Simulation summary

KP7 (space group P21/m) by HSE06 with spin-orbit coupling => computed band gap 2.15 eV
Bi2HgNa4 (space group R-3m) by optB88-vdW => computed band gap 0.00 eV
VHgO3 (space group P-1) by r2SCAN+rVV10 => computed band gap 2.06 eV
tetragonal TiSrO3 by HSE => computed band gap 3.39 eV; vs lab value: band gap 3.26 eV (perovskite, single crystal, 3 K, optical absorption)
DyMgPb (space group I4/mmm) by r²SCAN (remark: 4f levels left out) => computed band gap 0.00 eV
H3ClI2 (space group Cmc21) by r2SCAN+rVV10 => computed band gap 3.90 eV
SrBiO2Br (space group Cmcm) by DD-RSH-CAM with spin-orbit coupling => computed band gap 5.09 eV
BeLi2GeO4 (space group Pc) by HSE => computed band gap 6.60 eV
Na2CdSnO4 (space group P2/m) by r²SCAN => computed band gap 1.84 eV
In2ZnSe3S (space group Amm2) by HSE => computed band gap 1.63 eV
MoSe2 (space group P-6m2) by HSE06+D3 => computed band gap 1.67 eV; vs lab value: MoSe2 (P-6m2): optical gap 1.56 eV (film, 1 layer, micro-photoluminescence peak)
B2SeS (space group R3m) by HSE => computed band gap 2.79 eV
IrLu3 (space group Pnma) by r2SCAN+rVV10 => computed band gap 0.00 eV
LaBiTe2 (space group R-3m) by r2SCAN+rVV10 => computed band gap 0.00 eV
K3NbO8 (space group I-42m) by DD-r2SCANH with spin-orbit coupling => computed band gap 7.01 eV
ReP (space group Pnma) by r²SCAN => computed band gap 0.00 eV
Na2PbF6 (space group P-31m) by HSE => computed band gap 5.65 eV
Mo2HgLaO8 (space group P-1) by HSE => computed band gap 3.95 eV
Ruddlesden–Popper TiLaNaO4 by HSE => computed band gap 4.25 eV
BiAcO2Se (space group Amm2) by HSE => computed band gap 2.10 eV
ZnGeTeO6 (space group P312) by HSE => computed band gap 4.06 eV
zinc-blende AlP (space group F-43m) by GW (G0W0 from r2SCAN) => computed band gap 2.72 eV; vs lab value: band gap 2.45 eV (300 K, indirect)
Sc3HgN (space group Pm-3m) by r2SCAN+rVV10 => computed band gap 0.00 eV
Al2ZnSiP4 (space group P2221) by HSE06 with spin-orbit coupling => computed band gap 1.99 eV